formula, symmetry, case, theory, remark, top optical phonon [cm-1], measured
tetragonal PbTiO3, P4mm, +2% biaxial strain in the (001) plane, r2SCAN, without LO-TO splitting, 692, "unstrained PbTiO3 (tetragonal perovskite, P4mm): highest zone-centre phonon = 626.8 cm⁻¹ (ceramic, 300 K, unpolarised Raman)"
MgZnO2, I-42d, -1% biaxial strain in the (100) plane, PBEsol, without LO-TO splitting, 550, -
ScAlO3 perovskite, Pnma, -1.2% biaxial strain in the (001) plane, PBE, without LO-TO splitting, 710, -
WMoS3Te, P3m1, "+3% biaxial strain in the (0001) plane, other dimensions held", PBE+D3(BJ), without LO-TO splitting, 433, -